Calculated properties

Formula	Symmetry	Case	Method	Calculated direct band gap [eV]	expt.
TiSiC2	P3m1	+1% uniaxial strain along [0001]	HSE06 hybrid DFT	1.668	-
BVO4	I-4	under 6 GPa pressure	GW (G0W0@PBEsol)	5.214	-
LuYO3	P3m1	uniaxial [0001] strain of +1.6%	HSE06@PBE	6.189	-
monoclinic NaOH	P21/m	-1% uniaxial strain along [100]	PBE+D3(BJ)	2.909	-
3R-MoSSe	-	-3% equibiaxial strain in (0001)	HSE06@PBE	2.450	-
HfTiO4 (hafnium titanate)	Pc	-	rSCAN	3.397	-
wurtzite CdS	P63mc	-	HSE06 hybrid DFT	2.137	band gap = 2.42 eV (bulk)
Al4P2AsSb	Pmm2	+1% uniaxial strain along [100]	DFT (PBE)	0.788	-
MoSeTe	R3m	-	HSE06@PBE	1.815	-
gamma-InSe	R3m	+0.8% uniaxial strain along [11-20]	HSE06+D3(BJ)-ATM	0.950	unstrained InSe (rhombohedral, R3m): smallest direct gap = 1.35 eV
ZnV2O6	C2	-	PBE0	4.948	ZnV2O6 (C2/m): smallest direct gap = 2.6 eV (powder, diffuse reflectance)
LiScF4 (lithium scandium tetrafluoride)	R-3m	-	DFT (PBE)	6.014	-